Simulation summary

Compound, Space group, System, Functional, Remark, Result, experiment
La2NORh4Si4, "P4/nmm, #129", 2/2 superlattice, DFT-PBEsol, -, enthalpy of formation -1.4 eV per atom, -
Sc2Ru, P4/mmm, -, DFT-r2SCAN, doubtful, volume per atom 20 Å³ per atom, -
Au4BiIn4Sb, "P-3m1, #164", 1/1 superlattice, AM05, -, electronic density of states near the Fermi level (within about 0.4 eV) 0.414 states/eV per atom, -
GeS2, I-42d, -, DFT-r2SCAN, -, VRH shear modulus G 16.51 GPa; polycrystalline Young's modulus (Hill) 40.41 GPa; C11 46.08 GPa; C12 -0.69 GPa; C13 25.20 GPa; C33 46.15 GPa, "GeS2 (amorphous): shear modulus = 8.9 GPa, Young's modulus = 20 GPa"
CdInZr6, "Pm-3, #200", 1/1 superlattice, DFT (LDA), "doubtful: the average over energy may be far from the value at the Fermi level itself, and can even change the other way", electronic density of states near the Fermi level (within about 0.4 eV) 0.985 states/eV per atom, -
FeMoTa2, "P4/mmm, #123", -, DFT (LDA), -, compression modulus 255 GPa, -
Au2HfNi2Si4Zr, "P-4m2, #115", 2/2 superlattice, DFT-HSE06, -, volume per atom 15 Å³ per atom, -
CNVZr, "Pmma, #51", -, SevenNet-0 (machine-learned potential), -, enthalpy of formation -0.8 eV per atom, -
FeRu2Sc3, "P4/mmm, #123", -, DFT-r2SCAN, -, magnetic moment 0.3 μ_B/atom, -
C4LaY, "P4/nmm, #129", 2/2 superlattice, r2SCAN-L, -, electronic density of states near the Fermi level (within about 0.4 eV) 0.310 states/eV per atom, -
V2RuPt, Pmmm, 4 + 4 superlattice, DFT-PBEsol, -, electronic density of states near the Fermi level (within about 0.4 eV) 1.106 states/eV per atom, -
CoAgCu4, Amm2, 1 + 1 superlattice, MACE-MPA-0 (machine-learned potential), -, VRH shear modulus G 41.54 GPa; polycrystalline Young's modulus (Hill) 112.2 GPa; highest zone-center phonon frequency of the computed cell 222.6 cm-1; ν_VRH 0.350; longitudinal acoustic velocity (polycrystalline average) 4.474 km s⁻¹; transverse sound velocity vt of the polycrystalline aggregate 2.147 km s⁻¹, -
LaAg2AlIn, I4mm, 1 + 1 superlattice, DFT-PBEsol, -, volume per atom 22 Å³ per atom, -
Au2NiZn, "P4/mmm, #123", -, RPA@r2SCAN, -, enthalpy of formation -0.2 eV per atom, -
AgMgSr2, "P2_1/m, #11", -, AM05, doubtful: it includes the strain energy of another functional's geometry, enthalpy of formation -0.1 eV per atom, -
orthorhombic NiSiTi, -, -, DFT-HSE06, -, enthalpy of formation -0.9 eV per atom, -
CaF4Sr, "P4/mmm, #123", 3/3 superlattice, PET-MAD-S 1.6 (machine-learned potential), -, volume per atom 15 Å³ per atom, -
ZrGeO4, I41/a, -, DFT-r2SCAN, -, volume per atom 11 Å³ per atom, volume = 10.41 Å³/atom (diffraction)
bismuth antimonate, "I4_1/a, #88", -, DFT-PBEsol, -, hole eff. mass (directional harmonic avg.) 1.543 m_0, -
N2WZn, "P6_3mc, #186", -, SOGGA, -, electronic density of states near the Fermi level (within about 0.4 eV) 0.054 states/eV per atom, -
Ca2MgBeSb2H2, P3m1, 2 + 2 superlattice, DFT-r2SCAN, -, volume per atom 20 Å³ per atom, -
NiPt2, "I4/mmm, #139", -, WC, -, magnetic moment 0.5 μ_B/atom, -
Bi2Sc3Te, "P-3m1, #164", -, vdW-DF3-opt1, -, theoretical band gap 0.0 eV, -
N2Ra, "C2/c, #15", -, DFT-r2SCAN, -, mean nearest-neighbour (NN) distance of radium for a coordination number of 10 3.004 Å, -